DFT results

1. barium strontium telluride Ba4SrTe5 (R-3m): HSE06 (remark: doubtful: it includes the strain energy of another functional's geometry) formation energy -2.02 eV/atom
2. KBC (P63/mmc): PBEsol formation energy 0.20 eV/atom
3. Cu2CdSnSeTe3 (Cm): AM05 (remark: doubtful: it includes the strain energy of another functional's geometry) formation energy -0.22 eV/atom
4. Al4P2AsSb (Pmm2): LDA formation energy -0.45 eV/atom
5. Mg4SiGeO8 (F-43m): SCAN formation energy -2.87 eV/atom
6. In3Se2S2 (C2/m): r2SCAN formation energy -0.68 eV/atom
7. HfZrIr4Ga2 intermetallic (Cmmm): HSE06 formation energy -0.98 eV/atom
8. strontium gallium aluminum selenide SrGaAlSe4 (P4/nbm): r2SCAN+D3(BJ) formation energy -1.35 eV/atom
9. PdCu3 intermetallic (I4/mmm): r2SCAN+rVV10 formation energy -0.09 eV/atom
10. Cr3MnSn2 intermetallic (P4mm): LDA formation energy 0.27 eV/atom
11. AgTe2S (Cm): r2SCAN formation energy 0.03 eV/atom
12. BaCaAsBr (R-3m): r2SCAN formation energy -1.86 eV/atom
13. RhNi2Mg3 intermetallic (P4/mmm): PBEsol formation energy -0.21 eV/atom
14. Y4MoAl3 intermetallic (I4/mmm): PBEsol formation energy -0.23 eV/atom
15. cadmium mercury zinc telluride CdHg2ZnTe4 (I-4): PBEsol formation energy -0.26 eV/atom
16. indium telluride In4Te3 (R-3m): PET-OMAD-S (machine-learned potential) formation energy -0.26 eV/atom; vs observed: In4Te3 (Pnnm): formation enthalpy = -0.3487 eV/atom (powder, 298.15 K, bomb calorimetry of the reaction with Te to InTe)
17. MgPd2Ga intermetallic (P4/mmm): HSE06 formation energy -0.85 eV/atom
18. CaAuHg3 intermetallic (I4mm): PBEsol formation energy -0.35 eV/atom
19. ScHf3Ti2 intermetallic (P-62m): HSE06 (remark: doubtful: it includes the strain energy of another functional's geometry) formation energy 0.03 eV/atom
20. InGaAl2P4 (P-4m2): r2SCAN formation energy -0.58 eV/atom
21. Y3CuSi2Al3 (P-62m): PET-OMAD-S (machine-learned potential) formation energy -0.70 eV/atom
22. rocksalt AlP: HSE06 (remark: doubtful: it includes the strain energy of another functional's geometry) formation energy -0.37 eV/atom; vs observed: AlP (F-43m): formation enthalpy = -39.8 kcal/mol, or -0.863 eV/atom (298 K)
23. Li2TlBiBr6 (R-3): r2SCAN+rVV10+SOC formation energy -1.33 eV/atom
24. Pb4S2SeTe (Cm): LDA (remark: doubtful: it includes the strain energy of another functional's geometry) formation energy -0.52 eV/atom